Simulation summary

Calculations on Ca2RhH4 [I4/mmm] with r2SCAN meta-GGA yield a plasma energy ħω_p (r2SCAN) of 3.17 eV, an electrical resistivity of a square nanowire 8 nm wide at 300 K (r2SCAN) of 45.2 μΩ-cm, a phonon-limited resistivity at 77 K from the Ziman formula (r2SCAN) of 2.79 μΩ-cm, a phonon-limited (1/ρ)(dρ/dT) at T = 300 K of 0.483 % per K, a Drude relaxation time at 300 K (r2SCAN) of 18.0 fs and a ratio of the largest to the smallest principal resistivity calculated with r2SCAN of 1.68.
Calculations on BaPdSi [P2_13, no. 198] with r2SCAN meta-GGA yield a plasma energy ħω_p (r2SCAN) of 2.24 eV, an electrical resistivity of a square nanowire 8 nm wide at 300 K (r2SCAN) of 88.4 μΩ-cm, a phonon-limited resistivity at 77 K from the Ziman formula (r2SCAN) of 6.05 μΩ-cm, a phonon-limited temperature coefficient of resistivity α (r2SCAN, 300 K) of 0.37 % per K, an electron mean free time in the Drude model at 300 K of 25.1 fs and a ratio of the largest to the smallest principal resistivity calculated with r2SCAN of 1.
With r2SCAN meta-GGA, we obtain for BHf2In [P6_3/mmc, no. 194] a plasma energy ħω_p (r2SCAN) of 4.48 eV, an electrical resistivity of a square nanowire 8 nm wide at 300 K (r2SCAN) of 29.2 μΩ-cm, a phonon-limited resistivity at 77 K from the Ziman formula (r2SCAN) of 5.44 μΩ-cm, a phonon-limited temperature coefficient of resistivity α (r2SCAN, 300 K) of 0.36 % per K, a Drude relaxation time at 300 K (r2SCAN) of 8.8 fs and a resistivity anisotropy ρ_max/ρ_min of 5.09.
Calculations on CsCl-type osmium monosilicide with r2SCAN meta-GGA yield a plasma energy ħω_p (r2SCAN) of 6.22 eV, a phonon-limited resistivity at 77 K from the Ziman formula (r2SCAN) of 0.75 μΩ-cm, a phonon-limited temperature coefficient of resistivity α (r2SCAN, 300 K) of 0.37 % per K, a Drude relaxation time at 300 K (r2SCAN) of 27.3 fs, a ratio of the largest to the smallest principal resistivity calculated with r2SCAN of 1 and an electrical resistivity due to phonon scattering at 300 K in the direction of highest conductivity, calculated with r²SCAN of 4.63 μΩ-cm.
Calculations on BaSiZn [P6_3/mmc, no. 194] with r2SCAN meta-GGA yield a plasma energy ħω_p (r2SCAN) of 2.11 eV, an electrical resistivity of a square nanowire 8 nm wide at 300 K (r2SCAN) of 86.7 μΩ-cm, a phonon-limited resistivity at 77 K from the Ziman formula (r2SCAN) of 9.56 μΩ-cm, a phonon-limited temperature coefficient of resistivity α (r2SCAN, 300 K) of 0.36 % per K, a Drude relaxation time at 300 K (r2SCAN) of 18.2 fs and a ratio of the largest to the smallest principal resistivity calculated with r2SCAN of 2.91.
With r2SCAN meta-GGA, we obtain for AsIrLa [I4_1md, no. 109] a plasma energy ħω_p (r2SCAN) of 3.06 eV, an electrical resistivity of a square nanowire 8 nm wide at 300 K (r2SCAN) of 123.9 μΩ-cm, a phonon-limited resistivity at 77 K from the Ziman formula (r2SCAN) of 23.95 μΩ-cm, a phonon-limited temperature coefficient of resistivity α (r2SCAN, 300 K) of 0.34 % per K, a Drude relaxation time at 300 K (r2SCAN) of 4.6 fs and a ratio of the largest to the smallest principal resistivity calculated with r2SCAN of 1.11.
Calculations on LiPbY [P-6m2, no. 187] with r2SCAN meta-GGA yield a plasma energy ħω_p (r2SCAN) of 2.12 eV, an electrical resistivity of a square nanowire 8 nm wide at 300 K (r2SCAN) of 98.4 μΩ-cm, a phonon-limited resistivity at 77 K from the Ziman formula (r2SCAN) of 13.67 μΩ-cm, a phonon-limited (1/ρ)(dρ/dT) at T = 300 K of 0.35 % per K, a Drude relaxation time at 300 K (r2SCAN) of 16.2 fs and a ratio of the largest to the smallest principal resistivity calculated with r2SCAN of 1.77.
With r2SCAN meta-GGA, we obtain for Ti2GaN [P63/mmc] a plasma energy ħω_p (r2SCAN) of 3.77 eV, an electrical resistivity of a square nanowire 8 nm wide at 300 K (r2SCAN) of 34.5 μΩ-cm, a phonon-limited resistivity at 77 K from the Ziman formula (r2SCAN) of 2.10 μΩ-cm, a phonon-limited temperature coefficient of resistivity α (r2SCAN, 300 K) of 0.42 % per K, a Drude relaxation time at 300 K (r2SCAN) of 15.7 fs and a resistivity anisotropy ρ_max/ρ_min of 1.15.
Calculations on Ni2SnY2 [Immm, no. 71] with r2SCAN meta-GGA yield a plasma energy ħω_p (r2SCAN) of 3.64 eV, an electrical resistivity of a square nanowire 8 nm wide at 300 K (r2SCAN) of 42.5 μΩ-cm, a phonon-limited resistivity at 77 K from the Ziman formula (r2SCAN) of 6.93 μΩ-cm, a phonon-limited temperature coefficient of resistivity α (r2SCAN, 300 K) of 0.35 % per K, a Drude relaxation time at 300 K (r2SCAN) of 9.9 fs and a ratio of the largest to the smallest principal resistivity calculated with r2SCAN of 2.
With r2SCAN meta-GGA, we obtain for As2LaRu2 [I4/mmm, no. 139] a plasma energy ħω_p (r2SCAN) of 4.20 eV, an electrical resistivity of a square nanowire 8 nm wide at 300 K (r2SCAN) of 48.0 μΩ-cm, a phonon-limited resistivity at 77 K from the Ziman formula (r2SCAN) of 19.76 μΩ-cm, a phonon-limited temperature coefficient of resistivity α (r2SCAN, 300 K) of 0.34 % per K, a Drude relaxation time at 300 K (r2SCAN) of 3.3 fs and a resistivity anisotropy ρ_max/ρ_min of 3.82.
Calculations on Cu4KSe3 [P4/mmm, no. 123] with r2SCAN meta-GGA yield a plasma energy ħω_p (r2SCAN) of 2.26 eV, an electrical resistivity of a square nanowire 8 nm wide at 300 K (r2SCAN) of 89.2 μΩ-cm, an electron-phonon resistivity at 77 K in the Ziman approximation of 18.38 μΩ-cm, a phonon-limited temperature coefficient of resistivity α (r2SCAN, 300 K) of 0.343 % per K, a Drude relaxation time at 300 K (r2SCAN) of 11.3 fs and a ratio of the largest to the smallest principal resistivity calculated with r2SCAN of 4.47.
Calculations on Pd2CuZn [P4/mmm] with r2SCAN meta-GGA yield a plasma energy ħω_p (r2SCAN) of 5.34 eV, an electrical resistivity of a square nanowire 8 nm wide at 300 K (r2SCAN) of 25.9 μΩ-cm, a phonon-limited resistivity at 77 K from the Ziman formula (r2SCAN) of 0.60 μΩ-cm, a phonon-limited temperature coefficient of resistivity α (r2SCAN, 300 K) of 0.355 % per K, a Drude relaxation time at 300 K (r2SCAN) of 50.4 fs and a ratio of the largest to the smallest principal resistivity calculated with r2SCAN of 1.05.
With r2SCAN meta-GGA, we obtain for cubic perovskite BaNbO3 a plasma energy ħω_p (r2SCAN) of 4.67 eV, an electrical resistivity of a square nanowire 8 nm wide at 300 K (r2SCAN) of 20.6 μΩ-cm, a phonon-limited resistivity at 77 K from the Ziman formula (r2SCAN) of 0.51 μΩ-cm, a phonon-limited temperature coefficient of resistivity α (r2SCAN, 300 K) of 0.50 % per K, a Drude relaxation time at 300 K (r2SCAN) of 22.6 fs and a ratio of the largest to the smallest principal resistivity calculated with r2SCAN of 1.
Calculations on HRh3Y [Pm-3m, no. 221] with r2SCAN meta-GGA yield a plasma energy ħω_p (r2SCAN) of 5.72 eV, an electrical resistivity of a square nanowire 8 nm wide at 300 K (r2SCAN) of 27.8 μΩ-cm, a phonon-limited resistivity at 77 K from the Ziman formula (r2SCAN) of 2.30 μΩ-cm, a phonon-limited temperature coefficient of resistivity α (r2SCAN, 300 K) of 0.392 % per K, a Drude relaxation time at 300 K (r2SCAN) of 8.0 fs and a ratio of the largest to the smallest principal resistivity calculated with r2SCAN of 1.
Calculations on AuIn2Li2 [I4_1/amd, no. 141] with r2SCAN meta-GGA yield a plasma energy ħω_p (r2SCAN) of 6.33 eV, an electrical resistivity of a square nanowire 8 nm wide at 300 K (r2SCAN) of 26.1 μΩ-cm, a phonon-limited resistivity at 77 K from the Ziman formula (r2SCAN) of 3.16 μΩ-cm, a phonon-limited temperature coefficient of resistivity α (r2SCAN, 300 K) of 0.35 % per K, a Drude relaxation time at 300 K (r2SCAN) of 7.7 fs and a resistivity anisotropy ρ_max/ρ_min of 1.51.
Calculations on PoSnTh [I4/mmm, no. 139] with r2SCAN meta-GGA yield a plasma energy ħω_p (r2SCAN) of 2.80 eV, an electrical resistivity of a square nanowire 8 nm wide at 300 K (r2SCAN) of 69.9 μΩ-cm, a phonon-limited resistivity at 77 K from the Ziman formula (r2SCAN) of 5.75 μΩ-cm, a phonon-limited temperature coefficient of resistivity α (r2SCAN, 300 K) of 0.35 % per K, a Drude relaxation time at 300 K (r2SCAN) of 21.8 fs and a resistivity anisotropy ρ_max/ρ_min of 5.35.
Calculations on Ce2RuN3 [Immm] with r2SCAN meta-GGA yield a plasma energy ħω_p (r2SCAN) of 3.36 eV, an electrical resistivity of a square nanowire 8 nm wide at 300 K (r2SCAN) of 10.3 μΩ-cm, a phonon-limited resistivity at 77 K from the Ziman formula (r2SCAN) of 2.51 μΩ-cm, a phonon-limited (1/ρ)(dρ/dT) at T = 300 K of 0.40 % per K, a Drude relaxation time at 300 K (r2SCAN) of 21.6 fs and a ratio of the largest to the smallest principal resistivity calculated with r2SCAN of 67.25.
Calculations on Al2Pd5Y [I4/mmm, no. 139] with r2SCAN meta-GGA yield a plasma energy ħω_p (r2SCAN) of 4.07 eV, an electrical resistivity of a square nanowire 8 nm wide at 300 K (r2SCAN) of 21.9 μΩ-cm, a phonon-limited resistivity at 77 K from the Ziman formula (r2SCAN) of 1.48 μΩ-cm, a phonon-limited (1/ρ)(dρ/dT) at T = 300 K of 0.37 % per K, a Drude relaxation time at 300 K (r2SCAN) of 31.8 fs and a ratio of the largest to the smallest principal resistivity calculated with r2SCAN of 1.68.
With r2SCAN meta-GGA, we obtain for Ca2LiN2Ni [Pmmm, no. 47] a plasma energy ħω_p (r2SCAN) of 3.32 eV, an electrical resistivity of a square nanowire 8 nm wide at 300 K (r2SCAN) of 3.2 μΩ-cm, a phonon-limited resistivity at 77 K from the Ziman formula (r2SCAN) of 0.22 μΩ-cm, a phonon-limited (1/ρ)(dρ/dT) at T = 300 K of 0.47 % per K, a Drude relaxation time at 300 K (r2SCAN) of 134.5 fs and a ratio of the largest to the smallest principal resistivity calculated with r2SCAN of 179.66.
Calculations on CuLi2Sn2 [I4_1/amd, no. 141] with r2SCAN meta-GGA yield a plasma energy ħω_p (r2SCAN) of 5.07 eV, an electrical resistivity of a square nanowire 8 nm wide at 300 K (r2SCAN) of 28.9 μΩ-cm, a phonon-limited resistivity at 77 K from the Ziman formula (r2SCAN) of 1.90 μΩ-cm, a phonon-limited temperature coefficient of resistivity α (r2SCAN, 300 K) of 0.369 % per K, a Drude relaxation time at 300 K (r2SCAN) of 15.4 fs and a ratio of the largest to the smallest principal resistivity calculated with r2SCAN of 1.27.
Calculations on InPPd5 [P4/mmm, no. 123] with r2SCAN meta-GGA yield a plasma energy ħω_p (r2SCAN) of 3.42 eV, an electrical resistivity of a square nanowire 8 nm wide at 300 K (r2SCAN) of 34.6 μΩ-cm, a phonon-limited resistivity at 77 K from the Ziman formula (r2SCAN) of 2.14 μΩ-cm, a phonon-limited temperature coefficient of resistivity α (r2SCAN, 300 K) of 0.36 % per K, a Drude relaxation time at 300 K (r2SCAN) of 33.2 fs and a ratio of the largest to the smallest principal resistivity calculated with r2SCAN of 1.59.
With r2SCAN meta-GGA, we obtain for Al3LaPd2 [P6/mmm, no. 191] a plasma energy ħω_p (r2SCAN) of 5.57 eV, an electrical resistivity of a square nanowire 8 nm wide at 300 K (r2SCAN) of 26.7 μΩ-cm, a phonon-limited resistivity at 77 K from the Ziman formula (r2SCAN) of 2.52 μΩ-cm, a phonon-limited temperature coefficient of resistivity α (r2SCAN, 300 K) of 0.36 % per K, a Drude relaxation time at 300 K (r2SCAN) of 10.1 fs and a resistivity anisotropy ρ_max/ρ_min of 1.13.
Calculations on AlCeNi [P-62m, no. 189] with r2SCAN meta-GGA yield a plasma energy ħω_p (r2SCAN) of 1.92 eV, an electrical resistivity of a square nanowire 8 nm wide at 300 K (r2SCAN) of 51.2 μΩ-cm, a phonon-limited resistivity at 77 K from the Ziman formula (r2SCAN) of 15.56 μΩ-cm, a phonon-limited (1/ρ)(dρ/dT) at T = 300 K of 0.35 % per K, a Drude relaxation time at 300 K (r2SCAN) of 17.4 fs and a ratio of the largest to the smallest principal resistivity calculated with r2SCAN of 3.29.
With r2SCAN meta-GGA, we obtain for CaZn [Cmcm, no. 63] a plasma energy ħω_p (r2SCAN) of 5.15 eV, an electrical resistivity of a square nanowire 8 nm wide at 300 K (r2SCAN) of 17.0 μΩ-cm, a phonon-limited resistivity at 77 K from the Ziman formula (r2SCAN) of 3.45 μΩ-cm, a phonon-limited temperature coefficient of resistivity α (r2SCAN, 300 K) of 0.35 % per K, a Drude relaxation time at 300 K (r2SCAN) of 10.4 fs and a ratio of the largest to the smallest principal resistivity calculated with r2SCAN of 3.08.
Calculations on IrTe2 [P-3m1] with r2SCAN meta-GGA yield a plasma energy ħω_p (r2SCAN) of 4.76 eV, an electrical resistivity of a square nanowire 8 nm wide at 300 K (r2SCAN) of 53.1 μΩ-cm, a phonon-limited resistivity at 77 K from the Ziman formula (r2SCAN) of 9.22 μΩ-cm, a phonon-limited temperature coefficient of resistivity α (r2SCAN, 300 K) of 0.346 % per K, a Drude relaxation time at 300 K (r2SCAN) of 4.8 fs and a resistivity anisotropy ρ_max/ρ_min of 2.08. As measured, IrTe2 (P-3m1) has a plasma energy of 4.84 eV (single crystal, in the basal plane, 300 K, reflectance).
With r2SCAN meta-GGA, we obtain for Li3Pd2Pt [R-3c] a plasma energy ħω_p (r2SCAN) of 6.60 eV, an electrical resistivity of a square nanowire 8 nm wide at 300 K (r2SCAN) of 8.3 μΩ-cm, a phonon-limited resistivity at 77 K from the Ziman formula (r2SCAN) of 0.67 μΩ-cm, a phonon-limited temperature coefficient of resistivity α (r2SCAN, 300 K) of 0.366 % per K, a Drude relaxation time at 300 K (r2SCAN) of 27.2 fs and a resistivity anisotropy ρ_max/ρ_min of 3.87.